Simulation summary

formula & symmetry & case & theory & remark & result & expt. \\
\hline
rhombohedral BaVBr$_6$ & #148 & - & DFT-PBEsol & - & E$_f$ -1.43 eV per atom & - \\
rhombohedral Li$_2$HCl & #166 & +3% (0001) biaxial strain, out-of-plane dimension fixed & vdW-DF-cx & doubtful & m$_h$* (harmonic average over directions) 0.870 m₀ & - \\
triclinic RbIBr$_6$ & #2 & - & WC & - & theoretical bandgap energy 1.72 eV & - \\
orthorhombic VAu$_2$ & #63 & - & DFT-PBEsol & - & cell volume per atom 16.0 Å³ per atom & volume 15.93 Å³/atom (diffraction) \\
Bi2S3 & P21/m & - & SOGGA & - & Debye temperature from elastic constants 151.8 K & - \\
trigonal NaMgSbI$_6$ & #149 & - & SevenNet-l3i5+D3(BJ) (machine-learned potential) & - & Hill shear modulus 7.48 GPa; Hill Young's modulus E$_H$ 19.89 GPa; elastic constant C$_{11}$ 32.54 GPa; elastic constant C$_{12}$ 16.97 GPa; elastic constant C$_{13}$ 12.88 GPa; elastic constant C$_{33}$ 27.11 GPa & - \\
monoclinic VSn$_2$TaTe$_7$Se & #6 & at a pressure of 8 GPa & r2SCAN-L & - & reflectance R at λ = 589 nm 48.50 %; real part of the complex refractive index at 589 nm 3.078; imaginary refractive index (589 nm) 2.698; real part of the complex refractive index at 193 nm 1.370; imaginary refractive index (193 nm) 2.289 & - \\
CrB-type yttrium monosilicide & #63 & [001], [010] shear strain component = +0.75% & AM05 & - & theoretical bandgap energy 0.00 eV & unstrained YSi (Cmcm): band gap 0 eV (metallic, no gap) \\
orthorhombic ordered In$_{0.5}$Ga$_{0.5}$As & #65 & - & WC & - & reflectance R at λ = 589 nm 71.76 %; real part of the complex refractive index at 589 nm 3.255; imaginary refractive index (589 nm) 5.291; real part of the complex refractive index at 193 nm 0.500; imaginary refractive index (193 nm) 2.334 & - \\
antiperovskite Ba$_3$SnO & - & biaxial ε$_∥$ = +2.4%, (110) plane & DFT-r2SCAN & - & crystal density 5.364 g/cm3; average nearest-neighbor distance 2.973 angstrom; minimum first-shell coordination distance d$_{min}$ of Sn 3.818 angstrom; largest Sn–ligand distance in the first coordination shell 3.959 angstrom; strain component in the direction normal to (110) -1.234 % & - \\
tetragonal Sr$_2$HfNbS$_6$ & #123 & - & optB88-vdW & - & cell volume per atom 23.7 Å³ per atom & - \\
tetragonal MgGa$_2$SiN$_4$ & #121 & - & SevenNet-0 (machine-learned potential) & - & E$_f$ -0.86 eV per atom & - \\
Sc2Al3SiGe & P-1 & P-1 order with 100% unlike pairs & DFT (LDA) & doubtful: it includes the strain energy of another functional's geometry & energy relative to the ordered Cm structure 0.546 meV atom⁻¹ & - \\
Na4K2I5Cl & C2/m & - & HSE12 & - & theoretical minimum direct energy gap 4.816 eV & - \\
monoclinic Be$_2$CdSe$_3$ & #9 & at the lattice parameters of Be$_2$ZnSe$_3$ & DFT-HSE06 & - & theoretical minimum direct energy gap 3.554 eV & - \\
Nb3VMoC5 & Cm & - & DFT-PBEsol & - & electronic DOS in a window of about ±0.2 eV centered on the Fermi energy 0.463 states/eV per atom & - \\
monoclinic In$_4$CuO$_7$ & #12 & at a pressure of 4 GPa & HSE12s & - & electronic DOS in a window of about ±0.4 eV centered on the Fermi energy 0.065 states/eV per atom & - \\
tetragonal Y$_2$CoNi & #123 & - & DFT-r2SCAN & - & elastic constant C$_{12}$ 45.05 GPa; elastic constant C$_{13}$ 41.32 GPa; elastic constant C$_{33}$ 155.4 GPa; elastic constant C$_{44}$ 38.58 GPa; largest atomic spin magnetic moment 1.401 Bohr magnetons; Poisson's ratio (Voigt–Reuss–Hill average) 0.260 & - \\
rhombohedral InGeP & #160 & - & DFT-PBEsol & - & E$_f$ 0.04 eV per atom & - \\
triclinic Y$_4$AuAsSe$_2$ & #2 & - & DFT-PBEsol & - & E$_f$ -1.53 eV per atom & - \\
tetragonal Pd$_4$CoNiIn$_6$ & #139 & - & r2SCAN+rVV10 & - & cell volume per atom 16.5 Å³ per atom & - \\
rhombohedral GaIn$_4$AsBi$_4$ & #160 & - & PET-OMat-S (machine-learned potential) & - & E$_f$ 0.04 eV per atom & - \\
trigonal FePtPd$_2$ & #156 & - & SevenNet-l3i5 (machine-learned potential) & - & cell volume per atom 14.6 Å³ per atom & - \\
tetragonal Mn$_2$Al & #139 & +1% (110) biaxial strain, out-of-plane dimension fixed & optPBE-vdW & - & theoretical bandgap energy 0.00 eV & - \\
ZnV2Se4 & C2/m & +1% biaxial strain in the (001) plane & DFT-r2SCAN & - & cell volume per atom 18.8 Å³ per atom & - \\
tetragonal YScCu$_2$O$_2$Se$_2$ & #99 & - & WC & - & average electron effective mass 1.90 m₀ & - \\
orthorhombic Hf$_3$SiO & #63 & at a pressure of 6 GPa & DFT-r2SCAN & - & cell volume per atom 15.2 Å³ per atom & - \\
V3AuN & Pm-3m & - & vdW-DF-C09 & - & electronic DOS in a window of about ±0.4 eV centered on the Fermi energy 0.985 states/eV per atom & - \\
ilmenite-type zinc tin trioxide & #148 & +1% strain applied along the [0001] axis & PBE0@PBE & - & theoretical bandgap energy 4.03 eV & unstrained ZnSnO3 (R-3): band gap 3.7 eV (powder, optical absorption) \\
triclinic C$_3$S$_8$ & #2 & - & M05 & - & theoretical bandgap energy 3.03 eV & - \\
trigonal Ta$_4$Mo$_2$C$_3$ & #156 & - & DFT-r2SCAN & - & elastic constant C$_{44}$ 133.2 GPa; Poisson's ratio (Voigt–Reuss–Hill average) 0.265; polycrystalline longitudinal elastic wave velocity v$_l$ 6.025 km s⁻¹; polycrystalline transverse sound velocity 3.408 km s⁻¹; Debye temperature from elastic constants 475.8 K & - \\
rhombohedral CsIrF$_6$ & #166 & +1.5% strain along the [0001] axis, no transverse cell relaxation & DFT-r2SCAN & - & average nearest-neighbor distance 2.050 angstrom; minimum first-shell coordination distance d$_{min}$ of Ir 1.903 angstrom; largest Ir–ligand distance in the first coordination shell 1.903 angstrom & - \\